Computed values

SG4 run on NbAuLi [Cmme, #67] finished: N(E) within ~0.2 eV of E_F = 0.446 states/eV per atom
HSE12s run on FePt2 [Immm] (remark: doubtful: it relaxed to a cell whose proportions differ from the given one's by over 8%) finished: volume = 14.7 Å3/atom
r²SCAN run on SrBiS2Cl [C2/m, #12] (remark: without LO-TO splitting) finished: highest phonon wavenumber at q = 0 (without LO–TO splitting) = 299 1/cm
r²SCAN run on Ba4Tl3InBi3As [Cm, #8] finished: effective mass of electrons = 0.48 m₀
rVV10 run on HfVI6 [P-31m, #162] (remark: not the ground state; doubtful: the gap is so narrow that the bands may be inverted) finished: m_h* (harmonic average over directions) = 1.231 m₀
optB86b-vdW run on Cd4HgS4Se [R3m, #160] finished: calculated band-gap energy = 0.33 eV
LDA run on Zn5S4Te [I-4] finished: m_h* (harmonic average over directions) = 0.334 m₀, Hill-averaged shear modulus G_H = 34.65 GPa, VRH Young's modulus = 90.62 GPa, single-crystal elastic constant C11 = 117.2 GPa, single-crystal elastic constant C12 = 54.71 GPa, single-crystal elastic constant C13 = 64.03 GPa
N12 run on BaHCl2 [P2/m, #10] finished: static dielectric constant ε_0 = 8.8
HSE06 run on In4AlPAs4 [Imm2, #44], at a pressure of 4.5 GPa (remark: without LO-TO splitting) finished: highest phonon wavenumber at q = 0 (without LO–TO splitting) = 377 1/cm
PBEsol run on TiNbCu3Al [Amm2, #38], in the TiNbRu3Al lattice finished: N(E) within ~0.2 eV of E_F = 0.934 states/eV per atom, orientationally averaged unscreened plasma frequency = 2.602 eV, orientation-averaged ρλ product = 16.11 10⁻¹⁶ Ω m²
BEEF-vdW run on MgScRuCu [F-43m, #216] finished: N(E) within ~0.2 eV of E_F = 0.337 states/eV per atom, Fermi-surface average of v_F = 4.009 10⁵ m/s
MACE-MPA-0 (machine-learned potential) run on M-YTaO4, at a pressure of 3 GPa finished: volume = 12.4 Å3/atom; vs experiment: YTaO4 (P2/c) at ambient pressure: volume 12.25 Å³/atom (diffraction)
AM05 run on Ag2CdSnBr6 [R3, #146] finished: ΔE_f = -0.70 eV atom⁻¹
r²SCAN run on CuSO4 [I-4], on the lattice of AgSO4 (remark: doubtful: the cells may be in different spin or electronic states, so their differences needn't come from the stated change; without LO-TO splitting) finished: highest phonon wavenumber at q = 0 (without LO–TO splitting) = 1049 1/cm; vs experiment: unstrained CuSO4 (Pnma): highest zone-centre phonon 1195 cm⁻¹ (powder, Raman)
r²SCAN run on YZnIn5 [P4/mmm, #123] finished: ΔE_f = -0.26 eV atom⁻¹
SCAN+rVV10 run on Y6Al2C [Fm-3m, #225], in the Y6Al2O lattice (remark: doubtful: the average over energy may be far from the value at the Fermi level itself, and can even change the other way) finished: N(E) within ~0.2 eV of E_F = 0.630 states/eV per atom
Stillinger-Weber (force field) run on CdHg4Se4Te [Cm] finished: volume = 29.1 Å3/atom
r²SCAN run on Rb3RhH6 [Fm-3m] (remark: without LO-TO splitting) finished: highest phonon wavenumber at q = 0 (without LO–TO splitting) = 1934 1/cm
r²SCAN+SOC run on Zr2MoPd [P4/mmm, #123] finished: volume = 18.5 Å3/atom
r²SCAN run on TiAl3 [Pmmm, #47] finished: bulk modulus = 108 GPa; vs experiment: TiAl3 (I4/mmm): bulk modulus 97 GPa (ultrasonic pulse echo)
PET-OMAD-S (machine-learned potential) run on Li2MgPbSe3S [P1, #1] finished: ΔE_f = -0.83 eV atom⁻¹
LAK run on Li2ScO2F [P-3m1, #164] finished: volume = 9.7 Å3/atom
WC run on Au2AgZn [P4/mmm, #123], at a pressure of 4 GPa finished: N(E) within ~0.2 eV of E_F = 0.266 states/eV per atom, Fermi-surface average of v_F = 11.95 10⁵ m/s
BEEF-vdW run on Nb2MoAu [Fm-3m] finished: N(E) within ~0.2 eV of E_F = 1.041 states/eV per atom, Fermi-surface average of v_F = 3.178 10⁵ m/s